First-principles data

Within SOGGA, In3Ga2AlP4Sb2 [Cm, monoclinic] is found to have a volume of 25.3 Å³ per atom.

Ca2MgRh3 [P63/mmc, hexagonal] was studied in DFT-r2SCAN, where its volume equals 18.5 Å³ per atom.

Within DFT-PBEsol, SrNiSn2 [P21/m] is found to have a volume of 23.7 Å³ per atom.

Within DFT-PBEsol, SiC (silicon carbide) [Amm2, orthorhombic] is found to have a volume of 10.9 Å³ per atom. As measured, SiC (R3m) has a volume of 10.33 Å³/atom (diffraction).

Within MACE-MPA-0 (machine-learned potential), Au6In2Sn [C2/m, monoclinic] is found to have a volume of 20.3 Å³ per atom.

Within SevenNet-l3i5 (machine-learned potential), Ba4SO3 [Cmce] is found to have a volume of 24.8 Å³ per atom.

Within PET-MAD-S 1.6 (machine-learned potential), Ta2Mo4BC3 [Amm2, orthorhombic] is found to have a volume of 11.4 Å³ per atom.

RbKN4 [C2/m, monoclinic] was studied in DFT-r2SCAN, where its volume equals 19.5 Å³ per atom.